DFT results

formula  symmetry  case  functional  remark  result  measured
powellite (calcium molybdate)  -  +1% biaxial strain in the (110) plane, other dimensions held  MACE-MPA-0 (machine-learned potential)  without LO-TO splitting  top optical phonon 833 cm⁻¹  unstrained CaMoO4 (scheelite, I41/a): highest zone-centre phonon = 880 cm⁻¹ (powder, Raman)
trigonal CaMn2O8  #164  -  rVV10  -  volume 14.5 Å³ per atom  -
Zr2TaNbGe2  Immm  -  mBEEF  -  density of states within about 0.4 eV of the Fermi level 0.484 states/eV per atom  -
Ba3Mg3AsN2H3  R3  -  HISS  without LO-TO splitting  top optical phonon 1214 cm⁻¹  -